According to MACE-MPA-0 (machine-learned potential), LaPt2Mg2 [P4/mmm, No. 123] has a G_VRH of 18.91 GPa, a VRH-averaged elastic modulus E of 52.47 GPa, a C11 of 108.8 GPa, a C12 of 51.27 GPa, a C13 of 70.54 GPa and a C33 of 96.75 GPa.
According to HSE, spinel silicon nitride has a theoretical smallest direct gap of 4.847 eV. When it is measured, the band gap is 4.8 eV (cubic spinel, powder, soft X-ray absorption and emission spectroscopy).